formula  symmetry  case  method  remark  result  lab value
rock-salt MnN  Fm-3m  (210) surface  r²SCAN  -  surface energy 1.5 J/m2  -
monoclinic lanthanum indium sulfide (LaIn3S6)  #11  gap: HSE06, wavelength: 589, thickness: 500  r2SCAN with independent particles and HSE06's gap, at long wavelengths  -  long-wave refractive index by independent particles 2.71; long-wave birefringence by independent particles 0.064  -
Zn5Se4S  I-4  (130) surface  r2SCAN+rVV10  -  surface energy 0.7 J/m2  -
cubic TiSb12O20  #197  -  r²SCAN  -  density 6.09 g/cm³; energy above competing phases 83 meV/atom; cohesive energy 4.29 eV/atom  -
Rb2LiVS4  Fddd  -  r2SCANh  -  volume 28 Å³/atom  volume = 27.53 Å³/atom (diffraction)
tetragonal Ag2CuAsS4  #121  -  r²SCAN  -  calculated band gap 0.3 eV  -
MgZrF6  Fm-3m  (100) surface  r²SCAN  may be polar  surface energy 1.9 J/m2  -
tetragonal ordered GaSb0.5As0.5  #122  -  AFQMC on cohesion (against r2SCAN+rVV10)  -  correction by AFQMC to the cohesive energy -0.05 eV per atom  -
chalcopyrite BeSnP2  -  -  r²SCAN  -  shear modulus 55 GPa; Young's modulus 134 GPa  -
orthorhombic yttrium gallium telluride (YGaTe3)  #36  -  HSE  -  calculated band gap 1.0 eV  -
rhombohedral LaB2C  #166  -  r²SCAN  -  bulk modulus 142 GPa  -
bayerite (aluminum hydroxide)  -  (100) surface  r2SCAN+rVV10  -  surface energy 0.4 J/m2  -
Hf2ZrO  Cc  -  r²SCAN  -  density 11.06 g/cm³; energy above competing phases 6 meV/atom; cohesive energy 6.79 eV/atom; states at Fermi level 0.27 per eV per atom  -
Cd4TeSe3  P-43m  -  r2SCAN+rVV10  -  calculated band gap 0.9 eV  -
rhombohedral Fe-Sn compound Fe3Sn2(01-12) surface  #166  -  GGA-PBEsol  -  surface energy 1.5 J/m2  -
monoclinic Nb2TeSe2  #11  -  r²SCAN  -  bulk modulus 67 GPa  -
NaGeTaO5  C2/c  -  r²SCAN  -  volume 13 Å³/atom  volume = 12.75 Å³/atom (diffraction)
orthorhombic Ca-Ir-Sn compound CaIrSn2(112) surface  #63  -  r²SCAN  -  work function 3.9 eV  -
Li4WO5  I4  -  r²SCAN  -  magnetic moment 0.0 μB/atom  -
pseudocubic Si3P4(100) surface  #215  -  r²SCAN  -  semilocal ionisation energy 5.31 eV; semilocal electron affinity 4.70 eV  -
cubic tin disulfide  #227  -  HSE  -  calculated band gap 2.1 eV  SnS2 (P-3m1): band gap = 2.1 eV (n-type)
CrNiAs2  P-3m1  -  r²SCAN  -  largest atomic moment 2.99 μB; magnetisation 0.00 T; size of the spin polarisation at Fermi level 0.00 %; lead of parallel spins over the best other order -10 meV per magnetic atom  -
CaLaMgSbO6  P21  no spin  r²SCAN  -  density 5.67 g/cm³; cohesive energy 5.58 eV/atom  -
monoclinic Mn-Co-Ru compound Mn6CoRu  #12  -  r²SCAN  -  density 7.61 g/cm³; energy above competing phases 31 meV/atom; cohesive energy 3.93 eV/atom; states at Fermi level 0.41 per eV per atom  -
orthorhombic calcium cobalt carbide (CaCoC2)  #38  -  the RPA on formation and cohesion (on r2SCAN's orbitals)  from ferromagnetic hcp Co  formation energy by the RPA -0.07 eV per atom  -
rhombohedral holmium scandium oxide (Ho3ScO6)  #148  (21-34) surface  r2SCAN+rVV10  4f levels left out  ionization potential 5.0 eV  -
monoclinic hafnium vanadium oxide (HfVO4)  #13  -  r²SCAN  -  bulk modulus 246 GPa  -
B1 hafnium nitride  -  compare: structure  RPBE  -  volume in RPBE 11.96 Å³ per atom; formation energy in RPBE -1.464 eV per atom  volume = 11.53 Å³/atom (diffraction), formation enthalpy = -374 kJ/mol, or -1.938 eV/atom (298 K)
Ni2Ge  P63/mmc  (0001) surface, no spin  r²SCAN  -  work function 4.4 eV  -
cubic Hf-Ta-V compound HfTaV4  #216  -  r²SCAN  the magnetic order is undecided  magnetic moment 0.3 μB/atom  -
rhombohedral V-Mo-Al compound V4Mo3Al  #160  -  r²SCAN  -  formation energy -0.1 eV/atom  -
tetragonal MgBeSi2Sb4  #82  -  r²SCAN  -  shear modulus 31 GPa; Young's modulus 78 GPa  -